| formula | symmetry | system | method | remark | result | lab value |
|---|---|---|---|---|---|---|
| In4PAs3 | R3m | - | GFN1-xTB (tight binding) | - | elastic constant C44 13.02 GPa | - |
| MgCdSeTe | Pmm2 | - | DFT (LDA) | - | formation energy -0.72 eV per atom | - |
| WTiO4 | Pmn21 | under biaxial strain of -1% in the (001) plane | PET-OMAD-S (machine-learned potential) | - | volume 10.6 Å³ per atom | - |
| SrMgZnN2 | P2/c | - | MACE-MPA-0 (machine-learned potential) | - | volume 14.1 Å³ per atom | - |
| GeZnO2 | Pmma | - | optB86b-vdW | - | calculated smallest direct gap 0.188 eV | - |
| ZrMoTe4 | - | ultrathin sheet | hybrid DFT (HSE06) | - | calculated band gap 0.00 eV | - |
| SrGaGeH | P3m1 | under biaxial strain of -1% in the (10-10) plane | DFT-PBEsol | - | energy relative to the unstrained cell 1.237 meV/atom; mean in-plane stress, positive in tension -1.082 GPa | - |
| type-VIII clathrate silicon | - | P = 0.5 GPa | DFT-PBEsol | - | calculated band gap 1.26 eV | Si (Fd-3m) at ambient pressure: band gap 1.1 eV (bulk) |
| Sr3Nb2TiO9 | P-3m1 | +1.5% uniaxial strain along [0001] | DFT-PBEsol | - | density of states within about 0.4 eV of the Fermi level 0.218 states/eV per atom; energy relative to the unstrained cell 1.677 meV/atom; uniaxial stress, positive in tension 3.015 GPa | - |
| Sc2YAlO6 | P-6m2 | - | SevenNet-l3i5+D3(BJ) (machine-learned potential) | - | lowest optical phonon at the zone centre (negative if imaginary) -152.1 cm⁻¹ | - |
| Ag5Ti2F13 | C2/m | under biaxial strain of +1% in the (001) plane | DFT-PBE | - | volume 14.6 Å³ per atom | - |
| BaPbTi2O6 | I4mm | under biaxial strain of -0.8% in the (001) plane | PET-OMat-S+D3(BJ) (machine-learned potential) | - | volume 13.0 Å³ per atom | - |
| Mo2S3Te | P3m1 | - | PBE+D3(BJ) | - | lattice constant a 3.231 Å; lattice constant c 12.46 Å; density 6.125 g/cm³; mean distance to the nearest neighbour 2.458 Å | - |
| Ag3Cu3Sn2 | Amm2 | uniaxially strained by +0.5% along [010] | DFT-PBE | - | density of states within about 0.4 eV of the Fermi level 0.266 states/eV per atom; energy relative to the unstrained cell 0.062 meV/atom; uniaxial stress, positive in tension 0.294 GPa | - |
| AuSn4 | Ccce | +2.4% uniaxial strain along [001] | DFT-PBE | - | calculated band gap 0.00 eV | - |
| potassium triselenide | Cmc21 | - | DFT (r2SCAN) | - | hole mass (harmonic mean over directions) 1.617 m_e | - |
| TaIrAl2 | I-4m2 | uniaxially strained by +1.2% along [110] | DFT-PBEsol | - | lattice constant a 3.887 Å; lattice constant c 8.045 Å; density 11.67 g/cm³; mean distance to the nearest neighbour 2.731 Å; shortest distance from Al to its first shell of neighbours 2.731 Å; longest distance from Al to its first shell of neighbours 2.797 Å | - |
| TiSi6C7 | R3m | uniaxially strained by -0.75% along [0001] | rSCAN | - | hole mass (harmonic mean over directions) 0.791 m_e | - |
| CoSi2 | I4/mmm | - | DFT-PBE | - | calculated band gap 0.00 eV | - |
| Li3SrGaTe4 | P-43m | - | DFT (r2SCAN) | - | volume 31.6 Å³ per atom | - |
| CdI2-type magnesium chloride | - | under biaxial strain of +1.5% in the (0001) plane | r2SCAN+D3(BJ) | - | lattice constant a 3.674 Å; density 2.341 g/cm³; mean distance to the nearest neighbour 2.513 Å; shortest distance from Cl to its first shell of neighbours 2.513 Å; longest distance from Cl to its first shell of neighbours 2.513 Å; strain normal to the (0001) plane -0.895 % | unstrained MgCl2 (P-3m1): a = 3.641, c = 5.927 Å (diffraction); unstrained MgCl2 (R-3m): density 2.325 g/cm³ (298 K) |
| strontium plumbate | Cmcm | - | RPBE+D3 | doubtful: it includes the strain energy of another functional's geometry | formation energy -1.65 eV per atom | SrPbO3 (Pnma): formation enthalpy -949.4 kJ/mol (powder, 298.15 K, isoperibol solution calorimetry in 6M HCl) |
| IrCoCuAl | F-43m | - | DFT-PBE | - | magnetic moment 0.27 μB per atom | - |
| arsenic triselenide | - | ultrathin sheet, uniaxial strain ε_xx = +0.8%, x ∥ shortest lattice vector | DFT-PBEsol | - | transverse strain in the plane -0.200 % | - |
| WMoO6 | - | ultrathin sheet | DFT-PBEsol | - | calculated smallest direct gap 2.119 eV | - |
| MoTe2 | - | sheet, +3.6% biaxial strain in its plane | Stillinger-Weber (force field) | - | lowest optical phonon at the zone centre (negative if imaginary) 117.2 cm⁻¹ | - |
| In2Sb2S3Se3 | R3m | P = 1 GPa | PET-OMat-S+D3(BJ) (machine-learned potential) | - | volume 23.7 Å³ per atom | - |
| Au2ZnSnO4 | P-3m1 | - | MACE-MPA-0 (machine-learned potential) | - | formation energy -0.87 eV per atom | - |
| TlInClBr | P4mm | - | DFT-PBEsol | - | calculated band gap 1.62 eV | - |
| MnSbO3 | C2/c | spin-unpolarized | DFT-PBE | - | lattice constant a 9.330 Å; lattice constant b 5.411 Å; lattice constant c 9.599 Å; density 6.541 g/cm³; mean distance to the nearest neighbour 1.991 Å | - |
| AgCu11Al4 | P-4m2 | - | PET-OMAD-S (machine-learned potential) | - | formation energy -0.17 eV per atom | - |
| SnSi4C5 | I-4m2 | - | DFT (r2SCAN) | - | electron effective mass 0.29 electron masses | - |